Simulation summary

With LDA, we obtain for GaSbTeO6 (P312) (remark: doubtful: it relaxed to a cell whose proportions differ from the given one's by over 8%) a calculated band gap of 0.33 eV. Measurements on FeNi3 (Pm-3m) find a volume of 11.14 Å³/atom (diffraction). With PBEsol, we obtain for L12 FeNi$_3$ (Pm-3m, No. 221) a V/N of 10.6 Å³/atom. Calculations on CaCd$_2$Se$_4$Zn (R3m, No. 160) with LDA (remark: without LO-TO splitting) yield a maximum zone-center phonon frequency (no LO-TO splitting) of 264 cm-1. With PBEsol+DMFT, we obtain for AgPdY$_2$ (Fm-3m, No. 225) a largest local d moment surviving at long times in the paramagnet of 0.020 μB, a maximum equal-time d-shell moment of 0.742 μB and a quasiparticle mass enhancement factor m*/m$_b$ of 1.004. Experimentally, unstrained GeO2 (hexagonal, quartz type, P3121) has a band gap of 6.6 eV. With r²SCAN, we obtain for α-quartz germanium dioxide (P3$_1$21, No. 152) (-3% biaxial strain in the (0001) plane) a calculated band gap of 4.24 eV. With HSE06, we obtain for Cu$_2$GaInS$_4$ (I-4, No. 82) an a of 5.455 angstrom, a lattice parameter c of 10.87 angstrom, a density ρ of 4.515 g/cm3, an average nearest-neighbor distance of 2.330 angstrom, a minimum first-shell distance around In of 2.471 angstrom and a distance from In to its farthest first-shell neighbor of 2.471 angstrom. Calculations on BaYSb (P4/nmm) with PET-OMat-S (machine-learned potential) yield a shear modulus (VRH average) of 15.51 GPa, an aggregate Young's modulus Y (VRH) of 39.72 GPa, a c$_{11}$ of 59.58 GPa, a c$_{12}$ of 26.77 GPa, a c$_{13}$ of 16.55 GPa and a c$_{33}$ of 40.46 GPa. With vdW-DF, we obtain for SnSrTe$_2$ (Cm, No. 8) a V/N of 38.7 Å³/atom. Calculations on CdZn4O5 (I4/mmm) with r²SCAN yield a V/N of 10.5 Å³/atom. Experimentally, unstrained V2O5 (Pmmn) has a smallest direct gap of 2.3 eV (powder, diffuse reflectance). Calculations on high-pressure delta-vanadium pentoxide (+1.5% biaxial strain in the (010) plane) with HSE06 yield a calculated smallest valence-to-conduction band gap at the same k-point of 2.807 eV. With WC, we obtain for PSc$_4$Se$_3$ (Pm-3m, No. 221) (+1% biaxial strain in the (111) plane) an energy difference ΔE with respect to the unstrained lattice of 1.653 meV atom⁻¹ and a mean in-plane normal stress in the tension-positive convention of 1.407 GPa. Calculations on In$_5$La$_2$Rh$_4$Zn (Cmmm, No. 65) with HSEsol (remark: doubtful) yield a near-Fermi-level density of states (DOS, window half-width ≈ 0.4 eV) of 0.484 states/eV per atom. Calculations on Mg4ZnO5 (R-3m) (+1.6% biaxial strain in the (0001) plane, other dimensions held) with r²SCAN yield a calculated band gap of 4.03 eV. With r²SCAN+D3(BJ)+SOC, we obtain for B$_4$Rh$_2$Ta (Immm, No. 71) (+1.5% uniaxial strain along [001]) a near-Fermi-level density of states (DOS, window half-width ≈ 0.2 eV) of 0.209 states/eV per atom, an energy difference ΔE with respect to the unstrained lattice of 2.938 meV atom⁻¹ and a uniaxial tensile stress (negative in compression) of 6.827 GPa. Calculations on HfO$_6$Ti$_2$ (P-31m, No. 162) with RPA@r²SCAN yield a heat of formation of -3.35 eV per atom. With PBEsol, we obtain for calcite-type magnesium carbonate (+1.5% biaxial strain in the (0001) plane) a reciprocal of the direction-averaged inverse hole effective mass of 3.050 m0, an energy difference ΔE with respect to the unstrained lattice of 3.268 meV atom⁻¹ and a mean in-plane normal stress in the tension-positive convention of 4.059 GPa.